1. Li<sub>3</sub>N (No. 191), +1% isotropic strain within the (0001) plane: GGA-PBE calculated smallest direct gap 1.252 eV
2. InGaAlAs<sub>3</sub> (No. 156): PBE0 calculated smallest direct gap 1.663 eV
3. ordered In<sub>0.75</sub>Ga<sub>0.25</sub>P<sub>0.5</sub>As<sub>0.5</sub> (No. 38), at p = 0.5 GPa: HSE06@PBE calculated smallest direct gap 0.839 eV
4. InTe (No. 160): HSE06@PBE calculated smallest direct gap 0.655 eV [expt.: InTe (tetragonal TlSe-type, I4/mcm): band gap = 0.4 eV (77 K, scanning tunnelling spectroscopy)]
5. ordered Hf<sub>0.5</sub>Zr<sub>0.5</sub>GeO<sub>4</sub> (No. 3), +1% isotropic strain within the (100) plane: HSE06@PBE calculated smallest direct gap 5.456 eV
6. HfSnO4 (Cmmm), at 8 GPa: r²SCAN calculated smallest direct gap 3.326 eV
7. Ca<sub>6</sub>Sb<sub>3</sub>Br<sub>2</sub>Cl (No. 157), at the lattice parameters of Ca<sub>6</sub>As<sub>3</sub>Br<sub>2</sub>Cl: PBE+D3(BJ) calculated smallest direct gap 1.191 eV
8. GeCP<sub>2</sub>H<sub>5</sub>I<sub>3</sub> (No. 38): LAK calculated smallest direct gap 1.725 eV